Simulation summary

Compound & Symmetry & Case & Method & Result & experiment \\
\hline
ScInGaN3 & No. 8 & +1.6% biaxial strain in the (100) plane & DFT (PBEsol) & ΔE vs. the undeformed cell 4.981 meV/atom; avg. in-plane stress (+ = tension) 3.887 GPa & - \\
TaS2 & - & sheet & DFT (PBEsol) & E_vac − E_F 5.96 eV & - \\
In3GaS6 & R3 & - & DFT (PBE) & lowest zone-centre optic mode frequency (negative when imaginary) 58.22 cm-1 & - \\
Ge2MoCrTe6 & - & atomically thin sheet, +0.5% uniaxial strain in its plane, at right angles to a shortest lattice vector & DFT (PBE) & E_vac − E_CBM 4.80 eV & - \\
MnFe2CoNi8 & No. 47 & - & WC & density of states within about 0.4 eV of the Fermi energy 0.793 states/eV per atom; degree of spin polarisation around E_F -32.49 %; maximum atom-resolved spin moment 3.284 Bohr magnetons & - \\
Ba2ZrTiO6 & No. 123 & -0.75% biaxial strain in the (001) plane & DFT (PBE) & ΔE vs. the undeformed cell 1.809 meV/atom; avg. in-plane stress (+ = tension) -2.534 GPa & - \\
Zr2WVO8 & No. 65 & -0.5% biaxial strain in the (001) plane & DFT (r2SCAN) & net spin moment 0.25 μB/atom & - \\
ferroelectric orthorhombic hafnium oxide & - & -0.8% uniaxial strain along [010] & DFT (PBEsol) & volume 10.9 Å3/atom & unstrained HfO2 (P21/c): volume = 11.53 Å³/atom (diffraction) \\